DFT results

Task: estimate the r²SCAN result for Sn substituting for As in Sc4SiAsS2 in P2/m (1 in 4) (remark: doubtful: the average over energy may be far from the value at the Fermi level itself, and can even change the other way).
Answer: N(E) within ~0.4 eV of EF 0.255 states/eV per atom

Q: What does rVV10 give for a sheet of CaSn2S5 in Pmmn (3 layers)?
A: The ionization potential is 6.42 eV.

Q: What does r2SCAN+D3(BJ) give for PtV2Te6 in C2/m?
A: The mean spacing of neighbouring layers is 6.058 Å.

Q: What does vdW-DF2 give for the (10-10) surface of NiNbP2 in P63/mmc (11.6 Å film)?
A: The WF is 5.21 eV.

Task: estimate the PBEsol result for a neutral N vacancy (Vac_N) in TiV2N in P4/nmm (32-atom cell).
Answer: N(E) within ~0.4 eV of EF 0.893 states/eV per atom

Q: What does PBEsol give for YCo2AlC in Cmcm?
A: The lowest zone-centre optic mode frequency (negative when imaginary) is 129.9 1/cm.

Task: estimate the PET-OMat-S (machine-learned potential) result for Ta3SiGe4 in P-43m (remark: doubtful: the cell and its end members may not have kept one structure).
Answer: mixing energy relative to SiGe and TaGe in the F-43m structure 85.89 meV per atom

Q: What does PBEsol+DMFT give for OsRuP4 (110) in P2/m (5.0 Å film)?
A: The long-time d-shell moment in the paramagnet (maximum over sites) is 0.041 Bohr magnetons and the instantaneous d-shell moment (maximum over sites) is 1.440 Bohr magnetons.

Q: What does HISS give for Nb4W5 (100) in I4/mmm (14.4 Å film)?
A: The WF is 3.80 eV.

Q: What does vdW-DF3-opt2 give for Nb4Te7S in P3m1 (remark: doubtful: it includes the strain energy of another functional's geometry)?
A: The formation enthalpy is -0.50 eV per atom.

Q: What does HISS give for Al2Se2Te in Immm?
A: The VRH shear modulus G is 38.81 GPa, the VRH Young's modulus is 95.28 GPa, the νH is 0.228, the polycrystalline longitudinal sound velocity is 4.790 km/s, the isotropic aggregate VS is 2.845 km/s and the Debye temperature from elastic wave velocities is 327.4 K.

Q: What does HSE06 give for a neutral La vacancy (VLa) (next to 3 Au and 10 Zn) in La2PtAuZn4 in Amm2 (32-atom cell)?
A: The N(E) within ~0.4 eV of EF is 0.462 states/eV per atom.

Task: estimate the HSE06 result for SrCu2Sn (11-20) in R-3m (6.7 Å film).
Answer: computed energy band gap 0.00 eV

Q: What does r²SCAN give for Ge substituting for N in Al2NP in P-4m2 (1 in 8) (remark: doubtful)?
A: The substitution energy E_sub is 2.91 eV.

Q: What does r2SCAN+D3(BJ) give for an As atom occupying a Se lattice site (AsSe) (site 3 of 6) in NbWMoSe6 in Cm (1 in 18)?
A: The substitution energy E_sub is 1.57 eV.

Q: What does PET-OMat-S (machine-learned potential) give for CaZnAsH in R-3m?
A: The formation enthalpy is -0.68 eV per atom.

Experiment gives Mn2AlB2 (Cmmm) a volume of 9.35 Å³/atom (diffraction).
Task: estimate the r²SCAN result for Mn2AlB2 MAB phase in Cmmm.
Answer: cell volume per atom 8.9 Å3/atom

Task: estimate the PBEsol result for Cr5Al (100) in Cmmm (8.2 Å film) (remark: doubtful).
Answer: N(E) within ~0.2 eV of EF 0.879 states/eV per atom, spin polarization near the Fermi level 1.66 % and largest on-site spin moment 1.736 Bohr magnetons

Q: What does rVV10 give for Ag2TeI6 in R-3?
A: The orientationally averaged effective hole mass (harmonic average) is 0.896 m_e, the VRH shear modulus G is 8.16 GPa, the VRH Young's modulus is 21.73 GPa, the elastic constant C11 is 36.47 GPa, the elastic constant C12 is 17.48 GPa and the elastic constant C13 is 15.10 GPa.

Task: estimate the r2SCAN+SOC result for a neutral Zn-on-C antisite defect (ZnC) in Nb4ZnAlC2 in P-6m2 (32-atom cell).
Answer: N(E) within ~0.4 eV of EF 0.429 states/eV per atom

Q: What does LDA give for a neutral Al-on-Zn antisite defect (AlZn) in Zn2CrAl3O8 in R-3m (28-atom cell)?
A: The total spin magnetic moment of the cell is 6.907 Bohr magnetons and the largest on-site spin moment is 3.503 Bohr magnetons.

Q: What does PBEsol give for Cr2ZnC in R-3m?
A: The lowest zone-centre optic mode frequency (negative when imaginary) is 125.5 1/cm.

Q: What does r2SCAN+SOC give for Ta5W4Pd (101) in P4/mmm (12.7 Å film)?
A: The WF is 3.97 eV.

Q: What does PET-OMAD-S (machine-learned potential) give for Y4Se3STe2 in C2?
A: The formation enthalpy is -1.77 eV per atom.